Task: estimate the r²SCAN result for orthorhombic O4 Sb1 Ta1 (Pna2₁).
Answer: mean Bader basin volume (Ta) 9.1 Å³, mean Bader basin volume (Sb) 18.6 Å³ and mean Bader basin volume (O) 13.4 Å³

Q: What does r²SCAN give for orthorhombic sodium copper fluoride (NaCuF₄) (Cmc2₁)?
A: The distance to the next valence band of its spin is 0.00 eV.

Task: estimate the r²SCAN result for orthorhombic Y-Rh-Al compound Y₂Rh₂Al (Immm).
Answer: unscreened plasma energy of free electrons 3.72 eV, least unscreened plasma energy over polarisations 2.56 eV, lowest plasmon 12.80 eV, sunlight absorbed by an opaque piece 44 %, daylight through a 10 nm film 33 % and width of hyperbolic range 0.00 eV

Q: What does r²SCAN give for monoclinic La-Ni-Pd-Cu compound La₂NiPdCu (P2₁/m)?
A: The nearest neighbours (Ni–Ni) is 2.52 Å, the nearest neighbours (Ni–Cu) is 2.58 Å, the nearest neighbours (Pd–Cu) is 2.74 Å and the nearest neighbours (La–Ni) is 2.85 Å.

Task: estimate the r²SCAN result for monoclinic vanadium molybdenum indium carbide (V₄Mo₂In₃C₃) (C2/c).
Answer: electrons per atom (filled shells, V 3d) 3.9, band centre from the Fermi level (filled shells, V 3d) -2.54 eV, electrons per atom (filled shells, Mo 4d) 5.2, band centre from the Fermi level (filled shells, Mo 4d) -3.35 eV, electrons per atom (filled shells, In 5s) 1.1 and band centre from the Fermi level (filled shells, In 5s) -6.28 eV

Task: estimate the r²SCAN+rVV10 result for monoclinic C₁₆H₈O₈Th (C2/c).
Answer: mean Bader basin volume (Th) 16.8 Å³, mean Bader basin volume (H) 6.3 Å³, mean Bader basin volume (C) 9.9 Å³ and mean Bader basin volume (O) 15.2 Å³

Experimentally, K2HgSnSe4 (I-42m) has a volume of 28.27 Å³/atom (diffraction).
Task: estimate the r²SCAN+rVV10 result for tetragonal potassium mercury tin selenide (K₂HgSnSe₄) (I-42m).
Answer: volume 28 Å³/atom

Q: What does r²SCAN give for ScMnRu2 (P4/mmm)?
A: The magnetic moment is 0.7 μB/atom.